Compound  Space group  System  Functional  Remark  Volume [Å³/atom]  measured
PtNi2  Immm, orthorhombic  -  EAM (force field)  -  11.8  -
Cu3Ni3In2Sb2  Pmm2, orthorhombic  (001) plane strained biaxially by -3.6%  GGA-PBEsol  -  15.4  -
Fe5Co4Ni  R-3m, rhombohedral  (0001) plane strained biaxially by +1.5%  EAM (force field)  -  11.7  -
HfNbCN  P3m1, trigonal  -  rev-vdW-DF2  -  11.4  -
ZnGeSe2  R-3m, rhombohedral  -  DFT-LDA  -  19.4  -
C40 VSi2  P6_422, hexagonal  uniaxial strain ε = -1.6% along [11-20]  GGA-PBE  -  12.7  unstrained VSi2 (P6422): volume 12.82 Å³/atom (diffraction)
Ba2BiTaO6  C2/m, monoclinic  -  r²SCAN+D3(BJ)-ATM  -  15.7  -
B2 AlIr  Pm-3m, cubic  -  GGA-PBEsol  -  13.4  -
HfPtS4  P2/m, monoclinic  -  SevenNet-0+D3(BJ) (machine-learned potential)  -  18.8  -
MnNbO4  P2/c, monoclinic  -  r²SCAN  not the ground state  10.9  -
HfZrCl6  P312  at 4.5 GPa  PBE+D3(BJ)  -  21.0  -
LaYAl2S6  R32, rhombohedral  (0001) plane strained biaxially by +2.4%  CHGNet 0.3.0 (machine-learned potential)  -  20.6  -